Computed values

1. bixbyite indium(III) oxide, +3% biaxial (111) strain at constant perpendicular cell length: r2SCAN mean biaxial stress (tension positive) 9.705 GPa
2. wurtzite boron phosphide: PBEsol V/N 11.5 Å³/atom [measured: BP (F-43m): volume = 11.77 Å³/atom (diffraction)]
3. ordered Sn₀.₅Si₂.₅P₄ in #6: PBEsol (remark: doubtful: the cells may differ in a second way, such as a distortion that only some of them made, so their differences needn't come from the stated change) V/N 22.2 Å³/atom
4. Zr₂FePd in #123: vdW-DF-cx net magnetization 0.20 Bohr magnetons per atom